Computed values

[vdW-DF2] B1 HoN: lattice parameter a = 4.968 Å [observed: a = 4.87 Å (powder)]
[r2SCANh] full-Heusler VRu₂Ge: calculated E_g = 0.00 eV
[revPBE+D3] body-centered cubic Mo: polycrystalline shear modulus G = 137 GPa, orientation-averaged Young's modulus = 355 GPa, isotropic transverse contraction ratio = 0.293, elastic stiffness coefficient c11 = 511 GPa, elastic stiffness coefficient c12 = 174 GPa, elastic stiffness coefficient c13 = 174 GPa [observed: shear modulus = 121 GPa (bcc), Young's modulus = 325 GPa (bcc), Poisson's ratio = 0.307, C11 = 465 GPa (bcc, single crystal), C12 = 168 GPa (single crystal, 298 K)]
[BLYP] rock-salt AgBr: zone-center TO phonon frequency = 49.5 cm⁻¹ [observed: zone-centre TO phonon = 2.37 THz (NaCl structure)]
[PBE+D3] IrHo (No. 221): lattice parameter a = 3.372 Å [observed: a = 3.383 Å (diffraction)]
[GGA-PBEsol] alunite (KAl₃S₂O₁₄H₆): volume = 9.3 Å³ per atom [observed: volume = 9.32 Å³/atom (diffraction)]
[GGA-PBE] In₃Gd (No. 221) (remark: in its own antiferromagnetic order): magnetic moment per atom = 0.00 μ_B/atom
[r2SCAN+D4] orthorhombic SiS₂ (No. 72): formation energy from the elements = -0.75 eV/atom [observed: formation enthalpy = -250.6 kJ/mol (298 K)]
[vdW-DF3-opt2] C15 Co₂Zr (No. 227): magnetic moment per atom = 0.00 μ_B/atom
[GGA-PBE] α-Sn (Fd-3m): lattice parameter a = 6.655 Å [observed: a = 6.489 Å (α, diamond, below 13 C)]
[r2SCAN, corrected for spin-orbit coupling] Rb2In2(Te4O10)(TeO3)2 (P-1): calculated E_g = 3.49 eV
[BLYP] Cs₂In₂Te₆O₁₆ (No. 2): calculated E_g = 3.01 eV
[r2SCANh] monoclinic WO3 (P21/c): calculated smallest direct gap = 2.82 eV [observed: smallest direct gap = 3.5 eV (direct optical gap, photoelectrochemical)]
[G₀W₀@r2SCAN+U] rock-salt CrN (No. 225), using the r²SCAN-relaxed structure: calculated E_g = 1.52 eV
[MS2] alpha-SbO₂: lattice parameter a = 5.470 Å, cell length b = 4.848 Å, cell parameter along the c axis = 11.843 Å [observed: a = 5.434, b = 4.809, c = 11.779 Å (single crystal, single-crystal X-ray diffraction, on the paper's own axes)]
[B3LYP] orthorhombic PdS₂, using the r²SCAN-relaxed structure (remark: it relaxed far from the starting structure): calculated E_g = 1.56 eV [observed: band gap = 0.7 eV]
[DFT-LDA] Pb3BiV3O12 (Cc): lattice parameter a = 10.571 Å, cell length b = 14.939 Å, cell parameter along the c axis = 9.155 Å, ∠(a, c) = 125.28 °
[optB86b-vdW] bcc Cr: volume = 11.4 Å³ per atom [observed: volume = 11.99 Å³/atom (diffraction)]
[optB88-vdW] orthorhombic PdSe2 (Pbca): formation energy from the elements = -0.26 eV/atom
[HSEsol] columbite Nb₂CaO₆ (remark: of the electrons alone, at long wavelengths): refractive index = 2.04, birefringence magnitude = 0.0981 [observed: refractive index = 2.1 (along b, immersion in S-Se melts)]
[B3LYP] wurtzite ZnS: static ε_r = 8.8 [observed: ZnS (F-43m): static permittivity = 8.9 (300 K, oscillator fit to infrared reflectivity)]
[revPBE+D3] rock-salt CsF (No. 225): elastic stiffness coefficient c33 = 35.7 GPa, elastic stiffness coefficient c44 = 7.4 GPa, elastic stiffness coefficient c66 = 7.4 GPa [observed: C44 = 7.75 GPa (300 K)]
[AM05] Ga₅Gd₃O₁₂ (No. 230): longitudinal sound velocity = 6.16 km s⁻¹, transverse sound velocity v_t = 3.37 km s⁻¹, Debye temperature = 490 K [observed: longitudinal speed of sound = 6.4 km/s (garnet, single crystal, 293 K, Hill average of single-crystal constants, adiabatic, ultrasonic pulse), transverse speed of sound = 3.528 km/s (garnet, single crystal, 293 K, Hill average of single-crystal constants, adiabatic, ultrasonic pulse), Debye temperature = 515 K (garnet, from elastic constants)]
[GGA-PBE] MAX-phase V₂GeC: magnetic moment per atom = 0.00 μ_B/atom
[r2SCAN0] alpha-Ti₃SiC₂: elastic stiffness coefficient c33 = 417 GPa, elastic stiffness coefficient c44 = 179 GPa, elastic stiffness coefficient c66 = 158 GPa
[r2SCAN+rVV10] ZnTm (No. 221): elastic stiffness coefficient c33 = 111 GPa, elastic stiffness coefficient c44 = 58.7 GPa, elastic stiffness coefficient c66 = 58.7 GPa [observed: C44 = 52.2 GPa (300 K)]
[RPBE] 9R-BaRuO3 (R-3m) (remark: without LO-TO splitting): highest Γ-point phonon frequency = 604 cm⁻¹ [observed: highest zone-centre phonon = 625 cm⁻¹ (9-layer polytype, single crystal, 300 K, Raman scattering)]
[rVV10] Al₂CuO₄ (No. 227): Cu spin moment = 0.62 μ_B
[r²SCAN] CaTa4O11 (P6322): formation energy from the elements = -3.22 eV/atom
[vdW-DF-cx] FeSi₂ (No. 64): Fe spin moment = 0.00 μ_B
[MS2] PdAg₂O₂ (No. 71): lattice parameter a = 2.970 Å, cell length b = 4.560 Å, cell parameter along the c axis = 9.924 Å [observed: a = 3.008, b = 4.555, c = 9.898 Å (diffraction, on the paper's own axes)]
[vdW-DF3-opt2] TaCl₃ (No. 12): Ta spin moment = 0.00 μ_B